Simulation summary

formula & space group & case & functional & remark & result & expt. \\
\hline
HfCoNiSi$_{2}$ & I$\bar{4}$m2 & - & WC & - & electronic density of states near the Fermi level (within about 0.2 eV) 0.755 states/eV per atom; spin polarization around the Fermi energy 3.16 %; largest atomic spin magnetic moment 0.197 μ_B & - \\
(100) monoclinic tungsten diphosphide surface & - & 7.4 Å film & GGA-PBEsol & - & electronic density of states near the Fermi level (within about 0.2 eV) 0.508 states/eV per atom & - \\
MoSiC2 & P3m1 & (11-20) surface, 6.2 Å film & r²SCAN+rVV10 & - & electronic density of states near the Fermi level (within about 0.2 eV) 0.284 states/eV per atom & - \\
NbWS4 & C2/m & sheet, 2 layers & r²SCAN+rVV10 & - & electronic density of states near the Fermi level (within about 0.2 eV) 0.392 states/eV per atom & - \\
TaSi$_{2}$ (tantalum disilicide) & - & thin film exposing the (001) face, about 8 Å thick, with Ge for the outermost Si & PBE+SOC & - & electronic density of states near the Fermi level (within about 0.2 eV) 0.542 states/eV per atom & - \\
HfVS4 & C2/m & sheet, 2 layers & GGA-PBEsol & - & electronic density of states near the Fermi level (within about 0.2 eV) 0.471 states/eV per atom; spin polarization around the Fermi energy 83.76 %; largest atomic spin magnetic moment 0.981 μ_B & - \\
TiSi (titanium monosilicide) & Cmmm & (100) facet, 3.6 Å film & GGA-PBEsol & doubtful & electronic density of states near the Fermi level (within about 0.2 eV) 0.932 states/eV per atom & - \\
(010) orthorhombic dimolybdenum carbide surface & - & 12.1 Å film & GGA-PBE & - & electronic density of states near the Fermi level (within about 0.2 eV) 0.664 states/eV per atom & - \\
Heusler Ni$_{2}$MnIn & - & - & GGA-PBE & - & electronic density of states near the Fermi level (within about 0.2 eV) 0.688 states/eV per atom; ⟨v$_{F}$⟩ 4.686 10⁵ m/s; spin polarization around the Fermi energy -34.59 %; largest atomic spin magnetic moment 3.548 μ_B & ordered moment 3.7 μB (for Mn, 15 K, XMCD) \\
(11$\bar{2}$0) TiAl$_{4}$ surface & R$\bar{3}$m & 7.3 Å film & r²SCAN & doubtful & electronic density of states near the Fermi level (within about 0.2 eV) 0.500 states/eV per atom & - \\
InGaNAs & P3m1 & - & PBE+D3(BJ) & - & electronic density of states near the Fermi level (within about 0.2 eV) 0.116 states/eV per atom & - \\
4Hb-TaSe2 & P63/mmc & sheet, 4 layers & LDA & - & electronic density of states near the Fermi level (within about 0.2 eV) 0.650 states/eV per atom & - \\
(11$\bar{2}$0) CdPb surface & P$\bar{6}$m2 & 5.1 Å film & GGA-PBEsol & doubtful & electronic density of states near the Fermi level (within about 0.2 eV) 0.517 states/eV per atom & - \\
(010) Fe$_{3}$CoNi$_{2}$ surface & C2/m & 3.6 Å film & GGA-PBEsol & - & electronic density of states near the Fermi level (within about 0.2 eV) 1.393 states/eV per atom; spin polarization around the Fermi energy -72.71 %; largest atomic spin magnetic moment 2.958 μ_B & - \\
rutile tungsten dioxide & - & - & GGA-PBEsol & - & electronic density of states near the Fermi level (within about 0.2 eV) 0.297 states/eV per atom & - \\
(010) PtPdSi$_{2}$ surface & Pmc2$_{1}$ & 12.2 Å film & GGA-PBE & - & electronic density of states near the Fermi level (within about 0.2 eV) 0.479 states/eV per atom & - \\